First-principles data

| Formula | Symmetry | System | Functional | Remark | Result | lab value |
|---|---|---|---|---|---|---|
| tetragonal CaPdAlSi₂ | I4̄m2 | neutral Vac_{Si}, 45-atom host supercell | DFT-PBEsol | - | average DOS within approximately ±0.4 eV of the Fermi level 0.252 states/eV per atom | - |
| monoclinic NbWO₅ | C2/c | - | DFT-PBEsol | - | average volume per atom 12.1 Å³/atom | - |
| Ge₂PtS₂Te₂ | - | neutral Ge_{Pt} in a sheet, 35-atom host supercell | HISS | - | E_vac − E_VBM 6.46 eV | - |
| Ag2CdSiTe4 | I-42m | (100) surface, 15.7 Å film | hybrid DFT (HSE06) | - | avg. NN distance rNN 2.605 Å; vertical distance between the film's topmost and bottommost nuclei 15.97 Å; shortest interatomic distance 2.460 Å | - |
| rhombohedral YSc₂N | R3̄m | - | HSE12s | - | average DOS within approximately ±0.4 eV of the Fermi level 0.865 states/eV per atom | - |
| tetragonal Ag₆SiSO₈ | I4₁/amd | - | DFT (r2SCAN) | - | average volume per atom 13.5 Å³/atom | volume = 13.75 Å³/atom (diffraction) |
| (010)-oriented monoclinic Ga₆P₂As₃Sb surface | Cm | slab thickness = 6.0 Å | mBEEF | - | electron affinity (EA) 4.60 eV | - |
| rhombohedral Cu₃AgIn₄Te₈ | R3m | - | DFT (r2SCAN) | - | formation enthalpy -0.32 eV/atom | - |
| Ti2W2C3 | C2/m | (001) surface, 15.4 Å film | DFT-PBEsol | - | average DOS within approximately ±0.2 eV of the Fermi level 0.460 states/eV per atom | - |
| laitakarite (Bi₄Se₃) | - | C_{Se} (3-fold site), 1-in-12 replacement | r2SCAN+D3(BJ) | - | theoretical energy gap between occupied and unoccupied states 0.000 eV | - |
| monoclinic Sr₅Au₂Sn₅ | C2/m | neutral Sr_{Sn} (8-fold site), 36-atom host supercell | DFT (LDA) | doubtful: a label or description may not fit the structure that was computed | average DOS within approximately ±0.4 eV of the Fermi level 0.511 states/eV per atom | - |
| monoclinic ScVP₂O₈ | C2/m | - | DFT-PBEsol | - | max. atomic spin moment ms 1.562 μ_B | - |
| tetragonal Mg₂Au₃Bi | P4/mmm | As_{Bi}, 1-in-4 replacement | hybrid DFT (HSE06) | doubtful: it relaxed to a cell whose proportions differ from the given one's by over 8% | average DOS within approximately ±0.4 eV of the Fermi level 0.341 states/eV per atom | - |
| TiPt5 | - | (100) film, about 10 Å thick | DFT-PBEsol | - | cell parameter a 3.937 Å; b lattice parameter 11.74 Å; avg. NN distance rNN 2.659 Å; thickness excluding van der Waals radii 7.614 Å | - |
| cubic MnFeNiGa | F4̄3m | Hg_{Ga}, 1-in-8 replacement | BEEF-vdW | - | max. atomic spin moment ms 2.950 μ_B | - |
| tetragonal HfTa₄C₅ | I4/mmm | - | DFT (r2SCAN) | - | average DOS within approximately ±0.2 eV of the Fermi level 0.284 states/eV per atom | - |
| orthorhombic Rh₈Ni₆SnGe | Cmmm | - | DFT (r2SCAN) | doubtful | Hill shear modulus 75.95 GPa; Hill-averaged Young's modulus 204.4 GPa; highest phonon frequency at q = 0 for the cell used in the calculation 257.1 1/cm; ν_VRH 0.345; longitudinal sound velocity vl (polycrystalline) 5.447 km s⁻¹; polycrystalline transverse sound velocity 2.647 km s⁻¹ | - |
| cubic Cs₂TiF₆ | Fm3̄m | - | hybrid DFT (HSE06) | - | average volume per atom 21.6 Å³/atom | Cs2TiF6 (P-3m1): volume = 18.59 Å³/atom (295 K, diffraction) |
| tetragonal Ba₄CuZn | P4/mmm | - | PET-OMat-S (machine-learned potential) | - | Hill shear modulus 8.83 GPa; Hill-averaged Young's modulus 21.98 GPa; elastic stiffness constant C11 32.78 GPa; elastic stiffness constant C12 7.85 GPa; elastic stiffness constant C13 6.18 GPa; elastic stiffness constant C33 24.88 GPa | - |
| cubic ScIrCoIn | F4̄3m | neutral In_{Sc}, supercell size: 32 atoms, reference: pure elements | DFT (r2SCAN) | - | formation energy 2.01 eV | - |
| AlN | F-43m | Zn substituting for Al, 1 in 27 | PBEsol+U+D4 | - | cell spin magnetic moment 0.999 μ_B; max. atomic spin moment ms 0.117 μ_B | - |
| W4Mo3 | C2/m | (001) surface, 15.6 Å film | hybrid DFT (HSE06) | - | average DOS within approximately ±0.2 eV of the Fermi level 0.515 states/eV per atom | - |
| FrNa₂Bi | - | (010)-oriented film, around 8 Å in thickness, indices relative to the ordered structure's axes, outermost Na exchanged for K | DFT-PBEsol | - | electron affinity (EA) 1.92 eV | - |
| tetragonal BeAg₂GeSe₄ | I4̄ | As_{Se}, 1-in-16 replacement | hybrid DFT (HSE06) | doubtful: it includes the strain energy of another functional's geometry | substitution energy E_sub 1.58 eV | - |
| rhombohedral In₂S₃ | R3̄c | Y_{In}, with 25% yttrium | DFT (LDA) | - | theoretical maximum gap around the Fermi energy 1.046 eV; theoretical energy gap between occupied and unoccupied states 1.046 eV | undoped In2S3 (β, I41/amd): band gap = 2.1 eV (indirect) |
| CaMn2Bi2 | P21/m | - | DFT-PBEsol | not the ground state | average volume per atom 23.5 Å³/atom | - |
| NiCu5Al4 | P3m1 | Si substituting for Al (site 1 of 4), 25% Si | DFT (r2SCAN) | doubtful | cell spin magnetic moment 0.578 μ_B; max. atomic spin moment ms 0.540 μ_B | - |
| orthorhombic Sc₂ZrO | Cmmm | - | MACE-MPA-0 (machine-learned potential) | without LO-TO splitting | highest-frequency Γ mode without LO–TO splitting 425 1/cm | - |
| imiterite (Ag₂HgS₂) | P2₁/c | (010) surface plane, slab thickness = 7.9 Å | DFT-PBEsol | - | E_vac − E_VBM 5.18 eV | - |
| rhombohedral LiFePb₂O₆ | R3 | neutral Vac_{O} (next to 1 Fe and 1 Li), 40-atom host supercell | DFT-PBEsol | doubtful: the cell isn't fully relaxed | average DOS within approximately ±0.4 eV of the Fermi level 0.319 states/eV per atom; spin polarization P close to the Fermi level -41.12 %; cell spin magnetic moment 6.599 μ_B; max. atomic spin moment ms 1.752 μ_B | - |
| tetragonal Hf₄CuS₈ | I4̄m2 | - | DFT (r2SCAN) | - | cell parameter a 7.288 Å; cell length c 10.31 Å | - |
| monoclinic ZrSSe | P2/m | ultrathin sheet, number of layers: 2 | vdW-DF | - | electron affinity (EA) 5.32 eV | - |